DFT results

## CoInSi in P21/m, +2% biaxial strain in the (010) plane
GGA-PBEsol results
DOS near EF (about ±0.2 eV): 0.540 states/eV per atom
E_strain: 8.051 meV atom⁻¹
mean in-plane stress σ∥ (positive = tensile): 4.041 GPa

## Heusler Co2MnSb in Fm-3m
DFT-LDA results
mean atomic volume: 12.5 Å³ per atom

## Ti3Si4C7 in R3m, -2% biaxial strain in the (10-10) plane
GGA-PBEsol results
mean atomic volume: 11.1 Å³ per atom

## yttrium orthovanadate in Cmcm
HSE results
calculated direct gap Eg,dir: 4.867 eV
expt.: YVO4 (I41/amd): band gap = 3.7 eV (phosphor host, Eu activated)

## Ti4CP2N in P-3m1
PET-OMAD-S (machine-learned potential) results
isotropic shear modulus μ (Hill approximation): 127.3 GPa
Young's modulus (Voigt–Reuss–Hill average): 313.2 GPa
elastic modulus C11: 306.6 GPa
elastic modulus C12: 113.6 GPa
elastic modulus C13: 135.5 GPa
elastic modulus C33: 368.2 GPa

## Zr3Ti3CoSe2 in P-62m
vdW-DF2 results
calculated electronic band gap: 0.00 eV

## Cd4SeSPo2 in I-4
Hartree-Fock results
remark: doubtful: it includes the strain energy of another functional's geometry
mixing enthalpy with respect to I-42d Cd2SPo and I-42d Cd2SePo: 0.511 meV atom⁻¹

## GaAuBi2 in R3m
r²SCAN results
mean atomic volume: 32.1 Å³ per atom

## MoRu3Si4 in R3
SevenNet-l3i5 (machine-learned potential) results
mean atomic volume: 13.6 Å³ per atom

## In4GeP2S in I-42m
PET-MAD-S 1.6 (machine-learned potential) results
mean atomic volume: 26.7 Å³ per atom

## NiAs-type niobium monosulfide in P63/mmc, +3% biaxial strain in the (10-10) plane
GGA-PBEsol results
mean atomic volume: 15.6 Å³ per atom
expt.: unstrained NbS (P63/mmc): volume = 15.42 Å³/atom (diffraction)

## Ba2Rh2Zn in Immm
TM results
DOS near EF (about ±0.2 eV): 0.396 states/eV per atom

## W3TaSi2C6 in P3m1
DFT-LDA results
E_form: 0.31 eV atom⁻¹

## SnGeSi6 in Pmm2, +1.5% shear strain between [010] and [001]
HSE results
calculated direct gap Eg,dir: 0.846 eV
E_strain: 1.081 meV atom⁻¹
tangential stress: 1.049 GPa

## Fr2TlInI6 in Fm-3m
GGA-PBEsol results
reciprocal of the direction-averaged inverse hole effective mass: 0.438 mₑ
isotropic shear modulus μ (Hill approximation): 5.29 GPa
Young's modulus (Voigt–Reuss–Hill average): 14.24 GPa
elastic modulus C11: 32.35 GPa
elastic modulus C12: 7.01 GPa

## InGa2AlO6 in R-3, +0.75% biaxial strain in the (0001) plane
HSE results
calculated direct gap Eg,dir: 4.434 eV

## BaScLiSSe2 in Cmcm, +2% biaxial strain in the (100) plane
HISS results
mean atomic volume: 24.0 Å³ per atom

## Cd2MnTe3 in P63mc
GGA-PBEsol results
remark: not the ground state
bulk modulus B0: 42 GPa

## KY2F7 in Cmmm
r2SCAN+D3(BJ) results
mean atomic volume: 16.8 Å³ per atom

## corundum-type In2O3 in R-3c, +1.5% biaxial strain in the (11-20) plane, other dimensions held
DFT-LDA results
E_strain: 6.528 meV atom⁻¹
mean in-plane stress σ∥ (positive = tensile): 5.345 GPa

## ScRhAu2 in P4/mmm, +3% uniaxial strain along [110]
r²SCAN results
mean atomic volume: 16.7 Å³ per atom

## TiSnS2Te2 in C2
r²SCAN results
mean atomic volume: 36.1 Å³ per atom

## Y2PtCu in Amm2
GGA-PBEsol results
DOS near EF (about ±0.2 eV): 0.635 states/eV per atom
mean magnitude of the group velocity on the Fermi surface: 4.185 10⁵ m/s
isotropic shear modulus μ (Hill approximation): 30.31 GPa
Young's modulus (Voigt–Reuss–Hill average): 82.06 GPa
direction-averaged Drude plasma frequency: 3.999 eV
ρ × λ (directional average): 15.40 10⁻¹⁶ Ω m²

## MgLuNi2P2 in P-3m1
DFT-LDA results
DOS near EF (about ±0.2 eV): 0.423 states/eV per atom

## strontium molybdate in P4/nbm
DD-r2SCANH results
calculated direct gap Eg,dir: 5.923 eV

## CaZrP in P4/nmm
PET-MAD-S 1.6 (machine-learned potential) results
lowest zone-centre optic mode frequency (negative when imaginary): 151.5 cm^-1

## PbCu2O3 in Cmmm
MACE-MPA-0 (machine-learned potential) results
mean atomic volume: 14.3 Å³ per atom

## Ta6AgAu3 in Amm2
GGA-PBEsol results
mean atomic volume: 17.2 Å³ per atom

## IGZO in R3m, -1% biaxial strain in the (0001) plane
GGA-PBEsol results
remark: without LO-TO splitting
highest Γ-point phonon frequency: 627 cm^-1

## Zr4CuPd3Al4 in P2/m
GGA-PBEsol results
calculated electronic band gap: 0.00 eV

## MgCdZn2O4 in Cmmm
vdW-DF2 results
remark: without LO-TO splitting
highest Γ-point phonon frequency: 509 cm^-1

## TiMoN2 in I41/amd
SevenNet-l3i5 (machine-learned potential) results
lowest zone-centre optic mode frequency (negative when imaginary): -215.0 cm^-1